As measured, unstrained AgCd2GaS4 (Pmn21) has a volume of 23.30 Å³/atom (293 K, diffraction). AgCd₂GaS₄ (Pmn2₁, #31) (-2.4% uniaxial strain parallel to [001]) was studied in PET-OMAD-S+D3(BJ) (machine-learned potential), where its volume per atom equals 22.0 A^3/atom.

Within MACE-MPA-0 (machine-learned potential), RuPtNi₄ (C2/m, #12) is found to have an arithmetic mean of the Voigt and Reuss shear moduli of 98.01 GPa, an aggregate Young's modulus Y (VRH) of 256.1 GPa, a νH of 0.306, a polycrystalline longitudinal sound velocity of 5.440 km/s, a polycrystalline transverse sound velocity of 2.874 km/s and a Debye temperature (elastic) of 413.4 K.

YAu4Ga (Cmmm) was studied in r2SCAN, where its enthalpy of formation equals -0.50 eV per atom.

Nb4SO7 (R3) was studied in r2SCAN, where its mass density equals 6.289 g/cm³, its average nearest-neighbor distance ⟨dNN⟩ equals 2.087 Å, its cell length a equals 7.354 Å, its cell length c equals 8.721 Å and its avg. NN distance at the Nb site (6 neighbors) equals 2.139 Å.

Within r2SCAN+D3(BJ), Cd2Zn3Se5 (I-4m2) (+1.2% biaxial strain in the (001) plane) is found to have a volume per atom of 24.8 A^3/atom.

Within PBEsol, Sc2MnZn (Cmmm) (spins parallel) is found to have a cell length a of 4.471 Å, a cell length b of 4.475 Å, a cell length c of 6.801 Å, a mass density of 5.132 g/cm³ and an average nearest-neighbor distance ⟨dNN⟩ of 2.775 Å.

Ba₂SrCaTe₄ (P2/m, #10) was studied in HSE06 (remark: doubtful), where its conduction-band effective mass equals 0.36 m_e.

Li₅PS₄Cl₂ (Amm2, #38) (-4.5% uniaxial strain parallel to [010]) was studied in PBEsol, where its reciprocal of the direction-averaged inverse hole effective mass equals 1.054 m_e, its E_strained − E_unstrained equals 4.967 meV atom⁻¹ and its σ_uniaxial (tensile > 0) equals -1.862 GPa.